Computed values

MACE-MPA-0 (machine-learned potential) gives Fe6Ga [R-3m] a bulk modulus of 179 GPa. optB88-vdW predicts that Mg2Cd4Y3Ag3 [Imm2] has a density of states within about 0.4 eV of the Fermi level of 0.462 states/eV per atom. DFT-LDA gives RuPdAs [F-43m, No. 216] (remark: doubtful: it includes the strain energy of another functional's geometry) a formation energy of -0.18 eV per atom. r²SCAN0 gives CsSn2Br5 [Fmmm, No. 69] a calculated widest gap near the Fermi level of 4.098 eV and a calculated gap between filled and empty levels of 4.098 eV. Experiment gives CsSn2Br5 (I4/mcm) a band gap of 3.3 eV (powder, diffuse reflectance). DFT (PBEsol) gives a neutral Cu vacancy (V_Cu) (site 1 of 3) in CoCu7 [I4/mmm, No. 139] (supercell of 32 atoms) a density of states within about 0.4 eV of the Fermi level of 0.738 states/eV per atom, a net spin moment of the cell of 0.002 μB and a largest spin moment on one atom of 1.171 μB. r²SCAN+SOC predicts that Rh-site Cu (Cu_Rh) (next to 6 Lu and 3 Sn) in LuRhSn [P31m, No. 157] (1 out of 9) (remark: doubtful: it includes the strain energy of another functional's geometry) has a substitution energy of 0.93 eV. SevenNet-0 (machine-learned potential) gives a neutral Fe vacancy (V_Fe) in FeIr2 [P2_1/m, No. 11] (supercell of 24 atoms, under iridium-rich conditions) a formation energy of 1.69 eV. HISS predicts that Li3Hg2In3SeS7 [P1, No. 1] has a calculated band gap of 2.76 eV. DFT (PBEsol) predicts that Fe-site Pt (Pt_Fe) in ScFeCo2Sb2 [Pmn2_1, No. 31] (1 out of 4) has a substitution energy of -0.05 eV. SevenNet-l3i5 (machine-learned potential) predicts that MgZnGeSi2O8 [Cm, No. 8] has a shear modulus (Hill average) of 56.87 GPa, a Young's modulus (Hill average) of 142.4 GPa, a highest zone-centre vibration of the computed cell of 989.5 cm⁻¹, an energy of mixing from Zn2GeSi2O8 and Mg2GeSi2O8 in the C2/m structure of 1.326 meV/atom, a Poisson's ratio (Hill average) of 0.252 and a longitudinal speed of sound in a polycrystal of 6.560 km/s. DFT (PBEsol) predicts that a neutral Ni vacancy (V_Ni) (site 2 of 5) in NbCrNi14 [P4/mmm, No. 123] (supercell size: 32 atoms, reference: pure elements) has a formation energy of 1.13 eV. PET-OMat-S (machine-learned potential) predicts that ruthenium diselenide (RuSe2) [C2/m, No. 12] (remark: doubtful: it includes the strain energy of another functional's geometry) has a formation energy of -0.32 eV per atom. In the lab, RuSe2 (Pa-3) shows a formation enthalpy of -170.55 kJ/mol. PBEsol+DMFT gives a (0001) film of HfTa2Nb2 (about 10 Å thick (on the ordered crystal's own axes), with Mo for the outermost Ta) a largest lasting moment of a d shell in the paramagnet of 0.193 μB, a largest instantaneous moment of a d shell of 1.810 μB and a mass enhancement of the quasiparticles of 1.086. DFT-LDA predicts that MnAu6Cd2 [C2/m, No. 12] (remark: not the ground state) has a calculated band gap of 0.00 eV. r2SCAN meta-GGA predicts that a neutral Se-on-Te antisite (Se_Te) (site 4 of 4) in ordered Hg0.6Zn0.4Se0.2Te0.8 [Imm2, No. 44] (supercell of 30 atoms) has a mean outward shift of the defect site's first shell of neighbours of -0.127 Å and a largest shift of a host atom of 0.171 Å. DFT (PBEsol) predicts that Mn substituting for Fe in AgFeF4 [Cmcm] (1 in 6) (remark: not the ground state) has a net spin moment of the cell of 27 μB and a largest spin moment on one atom of 3.947 μB. SCAN+rVV10 gives a neutral Si-on-Ti antisite (site 1 of 2) in HfTi2SiO8 [Imm2] (48-atom cell, from the pure elements) (remark: doubtful: it includes the strain energy of another functional's geometry) a formation energy of 2.18 eV. r2SCAN meta-GGA gives a (001)-oriented surface of iron(II) niobate (FeNb2O6) [C2/m, No. 12] (thickness t = 17.9 Å) an electron affinity of 2.93 eV. r2SCAN meta-GGA gives Ba4Mg5Y [P4/mmm, No. 123] a lattice constant a of 4.174 Å, a lattice constant c of 22.02 Å, a density of 3.288 g/cm³, a mean distance to the nearest neighbour of 3.616 Å and a shortest distance between two atoms of 3.231 Å. DFT (PBEsol) predicts that Al-site Ni (Ni_Al) (site 1 of 3) in AgAl5 [P-3m1, No. 164] (1 out of 20) (remark: doubtful) has a density of states within about 0.4 eV of the Fermi level of 0.321 states/eV per atom. DFT (PBEsol) gives a CoAu5In4(010) slab [Cm, No. 8] (thickness t = 6.6 Å) (remark: doubtful) a mean distance to the nearest neighbour of 2.673 Å, a distance between the film's outermost nuclei of 5.096 Å and a shortest distance between two atoms of 2.542 Å. DFT-LDA predicts that S-site O (O_S) (site 1 of 2) in Sc6Ge2PS3 [P-1, No. 2] (1 out of 9) (remark: doubtful: it includes the strain energy of another functional's geometry) has a substitution energy of -0.94 eV. HISS+SOC gives a Rb2NiSb2(100) slab [Cmcm, No. 63] (thickness t = 11.0 Å) an ionization potential of 3.32 eV. HSE06 hybrid DFT predicts that a Sn3Si6C(010) slab [Imm2, No. 44] (thickness t = 5.9 Å) (remark: doubtful: it includes the strain energy of another functional's geometry) has a surface energy of 1.07 J/m².